formula	space group	system	theory	remark	result	experiment
Re₃As₇	Im3̄m	-	r2SCAN	-	unit-cell parameter a 8.794 angstrom	a = 8.714 Å (diffraction)
polar orthorhombic (Pca21) ZrO2 with Ti on 6.25% of the cation sites	-	(001) film at -1% biaxial strain, one quasi-random Zr30Ti2O64 cell	r2SCAN	not checked against measurements	a lattice parameter 5.235 angstrom; lattice constant b 5.002 angstrom; c 5.110 angstrom	-
wurtzite-type GaN with scandium substituted on 29.2% of the cation sites	-	zero external stress, random alloy modelled by one Ga₃₄Sc₁₄N₄₈ SQS	r2SCAN	-	a lattice parameter 3.288 angstrom; c 5.210 angstrom	-
B and Gd co-doped wurtzite AlN (8.33% and 8.33% of cation sites, respectively)	-	zero external stress, random alloy modelled by one Al₄₀B₄Gd₄N₄₈ SQS	r2SCAN+rVV10	not checked against measurements	a lattice parameter 3.141 angstrom; c 4.959 angstrom	-
SrTiO₃ (perovskite, 8 f.u. cell, 1 La in place of Sr, 1 Ga in place of Ti)	-	SG P1, 1 SQS cell, unstressed, pc axes a ≤ b ≤ c	r2SCAN+rVV10	not checked against measurements; its symmetry isn't settled	unit cell parameter a 3.886 angstrom; lattice parameter b 3.896 angstrom; lattice constant c 3.900 angstrom; unit-cell volume per formula unit (V/Z) 59.04 Å3; average bond angle at the anions bridging octahedra 170.6 deg; largest cell-angle deviation Δθ_max from 90° 0.2 deg	-
CaNiGeH	P4/nmm	-	r2SCAN	-	unit-cell parameter a 3.953 angstrom; lattice constant c 7.825 angstrom	a = 3.999, c = 7.76 Å (powder diffraction)
MoP (molybdenum phosphide)	P6̄m2	in the WC structure	RPBE	-	unit-cell parameter a 3.256 angstrom; lattice constant c 3.206 angstrom	a = 3.23, c = 3.2 Å (WC type)
(112̄0)-oriented 180° domain wall in Al₀.₈₃₃Sc₀.₀₈₃Y₀.₀₈₃N with the wurtzite structure	-	armchair inversion domain boundary, single random configuration of 240 sites	r2SCAN+rVV10	-	unit-cell edge a of a single domain 3.203 angstrom; c-axis lattice parameter (single domain) 5.034 angstrom	-